Simulation summary

| crystal | symmetry | case | method | remark | result | experiment |
|---|---|---|---|---|---|---|
| Pb2CdBeTe4 | P3m1 | - | r²SCAN+rVV10 | - | computed lowest direct band-gap energy E_dir 1.096 eV | - |
| In2VAsO8 | #82 | - | DFT-PBEsol | - | atomic volume 10.9 Å³ per atom | - |
| C15 LaNi2 | Fd-3m | - | r²SCAN+rVV10 | - | average DOS within approximately ±0.2 eV of the Fermi level 0.563 states/eV per atom | - |
| ZnAu2Ga | #194 | - | DFT-PBEsol | - | atomic volume 17.0 Å³ per atom | - |
| CsMnBiCl6 | P312 | - | DFT-PBEsol | - | heat of formation -1.30 eV/atom | - |
| Cs2FeF6 | #164 | spins alternating (10-10) planes | HSE12s | - | largest atomic spin magnetic moment 3.844 μ_B | - |
| Rh5Pt4 | I4/mmm | -0.75% uniaxial strain along [110] | DFT-r2SCAN | - | average DOS within approximately ±0.2 eV of the Fermi level 1.679 states/eV per atom; strain energy 0.664 meV per atom; uniaxial stress (tension positive) -1.890 GPa | - |
| Zr2NbS3Te3 | #156 | - | rev-vdW-DF2 | - | computed bandgap 0.00 eV | - |
| Sb3Te3O | #176 | - | DFT-HSE06 | doubtful: it includes the strain energy of another functional's geometry | heat of formation -0.25 eV/atom | - |
| AgSc4AlSe8 | #111 | - | DFT (LDA) | - | direction-averaged hole mass m_h (harmonic mean) 1.158 mₑ | - |
| C18H19Br2FeN6O3S2 | Cc | - | r²SCAN+rVV10 | - | VRH Poisson's ratio 0.341 | - |
| MgCdZn2S4 | #160 | -0.75% biaxial strain in the (0001) plane | DFT-r2SCAN | - | m_e* 0.21 mₑ | - |
| FeSi2 | Cmce | -2% biaxial strain in the (010) plane | DFT-HSE06 | - | computed bandgap 1.72 eV | unstrained FeSi2 (β, Cmce): band gap 0.86 eV (77 K, indirect, optical measurements) |
| Ag5Mn2Sb | #139 | on the lattice of Pd5Mn2Sb | DFT-r2SCAN | - | mean nearest-neighbour distance 2.729 Å; mean Ag-site bond distance (CN = 12) 2.812 Å | - |
| C3H5ClN2Se | #14 | - | rVV10 | - | G_VRH 2.85 GPa; Hill Young's modulus E_H 7.90 GPa; VRH Poisson's ratio 0.386 | - |
| Ba2YAuO6 | #225 | - | TASK | - | computed bandgap 2.20 eV | - |
| IrCuAl | #74 | - | DFT (LDA) | - | atomic volume 12.5 Å³ per atom | - |
| Al7P6Sb | #8 | at 2 GPa | DFT-r2SCAN | - | atomic volume 21.1 Å³ per atom | - |
| Pb3WO6 | Fm-3m | at 3 GPa | vdW-DF | - | computed lowest direct band-gap energy E_dir 0.479 eV | - |
| β-bismuth trioxide | - | -0.5% biaxial strain in the (001) plane | DFT-HSE06 | - | computed bandgap 2.63 eV | unstrained Bi2O3 (β, P-421c): band gap 2.58 eV (indirect) |
| Y3ZrAs4 | #65 | - | rev-vdW-DF2 | - | average DOS within approximately ±0.2 eV of the Fermi level 0.249 states/eV per atom | - |
| Mn4Co3Ni | #38 | - | PET-OMat-S (machine-learned potential) | - | bulk modulus 162 GPa | - |
| C18H10Cl2O2S2 | P-1 | at 1.5 GPa | GW (G0W0 from HSE06) | - | computed lowest direct band-gap energy E_dir 3.020 eV | C18H10Cl2O2S2 (P-1) at ambient pressure: optical gap 2.08 eV (295 K, optical spectroscopy) |
| Ge2H7NS | #9 | - | GW (G0W0 from HSE06) | - | computed lowest direct band-gap energy E_dir 5.146 eV | - |
| WSiO4 | I41md | I41md order | DFT-HSE06 | - | computed bandgap 1.83 eV | - |
| Nb3S2 | #139 | - | GFN1-xTB (tight binding) | doubtful: it relaxed to a cell whose proportions differ from the given one's by over 8% | atomic volume 16.4 Å³ per atom | - |
| Y4InS3 | #139 | - | DFT-PBEsol | - | average DOS within approximately ±0.2 eV of the Fermi level 0.298 states/eV per atom; G_VRH 47.81 GPa; Hill Young's modulus E_H 120.2 GPa; C11 198.0 GPa; C12 25.45 GPa; C13 20.88 GPa | - |
| Cd2Pt6Si | C2/m | - | DFT-PBEsol | - | atomic volume 16.6 Å³ per atom | - |
| Al6PSb5 | #47 | at 4.5 GPa | DFT-PBEsol | - | atomic volume 19.5 Å³ per atom | - |
| Cu3AgZn2Si2Se8 | #5 | - | DFT-HSE06 | - | heat of formation -0.53 eV/atom | - |
| Si5C3Ge2 | #156 | - | PET-MAD-S 1.6 (machine-learned potential) | - | bulk modulus 133 GPa | - |
| Ti3NbCo2 | #123 | - | PET-OMat-S (machine-learned potential) | - | heat of formation -0.25 eV/atom | - |